Calculated properties

When Pt2CuLi (Pmmm) (constrained to the Pt2CuZn lattice) is calculated with DFT (PBEsol), the calculated band gap Eg is 0.00 eV. When SrLa2Al2 (Cmmm) is calculated with DFT (PBEsol), the calculated band gap Eg is 0.00 eV. When In3GaP3As (Cm) (-1.2% biaxial strain in the (001) plane) is calculated with DSH, the calculated band gap Eg is 1.23 eV. We ran hybrid DFT (HSE06) on WAlS4 (C2/m) and found that its calculated band gap Eg is 0.56 eV. We ran HLE16 on Al2AsPSe6Te2 (P1) (on the lattice of Ga2AsPSe6Te2) and found that its calculated band gap Eg is 0.85 eV. In experiments on GaP (F-43m), the band gap is 2.26 eV (approximate). We ran MGGAC on GaP (gallium(III) phosphide) (P4_2/mnm) and found that its calculated band gap Eg is 1.94 eV. In experiments on Mg0.5Zn0.5O (alloy), the band gap is 4.5 eV (film, metastable solid solution). When MgZnO2 (P3m1) (+4.5% strain along the [0001] axis, no transverse cell relaxation) is calculated with vdW-DF-cx, the calculated band gap Eg is 1.68 eV. We ran hybrid DFT (HSE06) on Mo3GaC2 (P6_3/mmc) and found that its calculated band gap Eg is 0.00 eV. When tetragonal zircon BiVO4 (I41/amd) (+1.6% biaxial strain in the (001) plane, other dimensions held) is calculated with LMBJ, the calculated band gap Eg is 3.29 eV. When BeZn3Te4 (P-43m) is calculated with hybrid DFT (HSE06), the calculated band gap Eg is 2.71 eV. We ran DFT (r2SCAN) on Y2Pt3PdGa2 (P3m1) and found that its calculated band gap Eg is 0.00 eV. When Ba4N2HCl (R-3m) (on the lattice of Sr4N2HCl) is calculated with DFT (r2SCAN), the calculated band gap Eg is 0.71 eV. When Ba3ZrTi2O9 (P-3m1) is calculated with vdW-DF3-opt2, the calculated band gap Eg is 2.22 eV. We ran DFT (r2SCAN) on KAuSe2 (P4/mbm) and found that its calculated band gap Eg is 1.04 eV. We ran B3PW91 on B5N3PAs (Imm2) and found that its calculated band gap Eg is 1.81 eV. When Li3MoO3F3 (R3) is calculated with optB88-vdW, the calculated band gap Eg is 3.73 eV. We ran hybrid DFT (HSE06) on PbGeP2 (I-42d) (constrained to the CdGeP2 lattice) and found that its calculated band gap Eg is 0.00 eV. In experiments on GaSb (P63mc), the band gap is 0.84 eV (nanostructure, monochromated valence EELS onset). We ran hybrid DFT (HSE06) on wurtzite gallium(III) antimonide and found that its calculated band gap Eg is 0.78 eV. We ran RS-DDH on PH2F3 (Cmcm) (at 1 GPa) and found that its calculated band gap Eg is 11.55 eV. When In2Ga6Se7S (P3m1) (+1% biaxial (0001) strain at constant perpendicular cell length) is calculated with r2SCAN-L, the calculated band gap Eg is 0.86 eV. When RuCuO3 (Pmmm) is calculated with DFT (LDA), the calculated band gap Eg is 0.00 eV. When PtAsS (Pmn21) is calculated with HSE03+SOC, the calculated band gap Eg is 0.00 eV. We ran hybrid DFT (HSE06) on Al5As2P3 (R3m) and found that its calculated band gap Eg is 1.95 eV. We ran r2SCAN+D3(BJ) on NaLiCdTiO4 (I-4) (+3% biaxial strain in the (001) plane) and found that its calculated band gap Eg is 3.37 eV.